Simulation summary

* Al₃Ga₅NSb₇ (space group Pmm2): r²SCAN volume 26 Å³/atom
* ordered In₀.₇₅Ga₀.₂₅Te₀.₂₅Se₀.₅S₀.₂₅ (space group P1): rev-vdW-DF2 volume 30 Å³/atom
* intermetallic MnFe₂Pt₂Co (space group P4/mmm): GGA-PBEsol volume 13 Å³/atom
* Ba₄PI₅ (space group Immm): PET-OMAD-S (machine-learned potential) volume 44 Å³/atom
* intermetallic Pd₂AuCoSn₄ (space group P3̄m1): MACE-MPA-0 (machine-learned potential) volume 20 Å³/atom
* intermetallic Ag₅PdAl₉ (space group R3), under biaxial strain of +3.6% in the (101̄0) plane: r²SCAN volume 18 Å³/atom
* ordered ZnS₀.₂₅Se₀.₇₅ (space group Pmm2): r²SCAN volume 22 Å³/atom
* uranium oxide U₃O₈ (space group Cmmm), input structure: Cmmm, No. 65: r²SCAN volume 15 Å³/atom [experiment: U3O8 (C222): volume = 15.08 Å³/atom (diffraction)]